Computed values

Within r2SCAN+rVV10, the rubidium sodium tantalum sulfide Rb2NaTaS4 (C2, no. 5) is found to have a formation energy per atom of -1.4 eV per atom.

AlBa2S3Cl (P21/m, no. 11) was studied in DFT (PBE), where its net magnetization equals 0.0 μB per atom.

Within HSEsol, Hg2GeSe4 (I-4, no. 82) is found to have a theoretical lowest direct bandgap of 1.21 eV, a theoretical energy gap including spin-orbit interaction of 1.08 eV, a crystallographic density D_x of 7.20 g/cm³ and an energy relative to the most stable decomposition products of -13 meV per atom. Experiment gives it an optical gap of 1.17 eV (at an unstated temperature, by diffuse reflectance), a band gap of 1.17 eV (powder, UV-vis diffuse reflectance) and a density of 7.2 g/cm³ (tetragonal, low-temperature modification, calculated from X-ray cell).

Within DFT (PBE), Fe3Rh (Fm-3m) (transition: Curie) is found to have an energy cost of spin disorder of 199 meV per spin, a local magnetic moment ratio m_disordered/m_ordered of 90 % and a change in pressure from ordered to disordered local moments of -3.0 GPa.

Within r2SCAN meta-GGA, the lutetium yttrium fluoride LuYF6 (P-3, no. 147) is found to have a volume of 13 Å³/atom.

AuSiP (R3m, no. 160) was studied in r2SCAN+rVV10, where its formation energy per atom equals -0.2 eV per atom.

Within r2SCAN+rVV10, SrCu2Cl6 (P-1) is found to have a formation energy per atom of -1.4 eV per atom.

Within r2SCAN meta-GGA, Cs2Rb5CuF9 (C2/m) is found to have a formation energy per atom of -2.7 eV per atom.

Within r2SCAN meta-GGA, intermetallic CrRu (Cmcm, no. 63) is found to have a theoretical band gap E_g of 0.0 eV.

Within HSE06 hybrid DFT, CsNaSn2 (P21/c) is found to have a theoretical lowest direct bandgap of 1.34 eV.

Tl5Te2Br (I4/mcm, no. 140) was studied in r2SCAN+rVV10, where its crystallographic density D_x equals 8.59 g/cm³, its energy relative to the most stable decomposition products equals -23 meV per atom and its E_coh per atom equals 2.79 eV per atom.

Within r2SCAN meta-GGA, intermetallic Y2PtAuBi2 (P-4m2, no. 115) (no spin) is found to have a crystallographic density D_x of 10.42 g/cm³, an E_coh per atom of 4.57 eV per atom and a density of states at the Fermi level of 0.51 per eV per atom.

Within r2SCAN+U, the niobium molybdenum fluoride NbMoF6 (Fm-3m, no. 225) is found to have a crystallographic density D_x of 3.56 g/cm³ and an energy relative to the most stable decomposition products of 126 meV per atom.

the copper iron selenide CuFeSe2 (I-42d, no. 122) was studied in r2SCAN meta-GGA, where its largest local moment equals 3.43 Bohr magnetons and its magnetisation μ_0M equals 0.00 T.

Within r2SCAN+D4, N2SeS2O2 (P21, no. 4) is found to have a crystallographic density D_x of 2.74 g/cm³ and an energy relative to the most stable decomposition products of 425 meV per atom.

Within r2SCAN+U, the potassium manganese iodide KMnI3 (Pnma, no. 62) is found to have a largest local moment of 4.61 Bohr magnetons, a magnetisation μ_0M of 0.00 T and a FM stabilisation energy against the most favourable competing order of -1 meV per magnetic atom.

Within r2SCAN+U, Ag2Mn3Cl8 (R-3m) is found to have a maximum spin polarization of the current over all directions of 0.0 %, a maximum altermagnetic spin splitting of 0.00 eV and an average AM spin splitting of 0.000 eV.

intermetallic ThPd2In (P63/mmc, no. 194) was studied in r2SCAN meta-GGA, where its crystallographic density D_x equals 10.84 g/cm³, its energy relative to the most stable decomposition products equals 5 meV per atom, its E_coh per atom equals 4.96 eV per atom and its density of states at the Fermi level equals 0.71 per eV per atom.

Within r2SCAN+U+rVV10 fit to orders, Monte Carlo, CrOCl (Pmmn, no. 59) is found to have a Curie temperature T_C by total-energy mapping of 55 K.

ScV2Al4 (I4/mmm) was studied in r2SCAN meta-GGA, where its volume equals 16 Å³/atom.

Within r2SCAN meta-GGA, Au3Zn (I4/mcm) is found to have a formation energy per atom of -0.1 eV per atom.

Within DFT (PBE), intermetallic Nd2Pt2Pb (P4/mbm, no. 127) (remark: 4f moments left out) is found to have a net magnetization of 0.0 μB per atom.

Within DFT (PBE), rock-salt NaF is found to have a volume of 13 Å³/atom. Experiment gives it a volume of 12.49 Å³/atom (341 K, diffraction).

RbLaS2 (R-3m) was studied in an optimally tuned hybrid with spin-orbit coupling, where its theoretical band gap E_g equals 4.2 eV. When RbLaS2 (R-3m) is measured, the band gap is 3.84 eV (doped, band edge in photoluminescence excitation).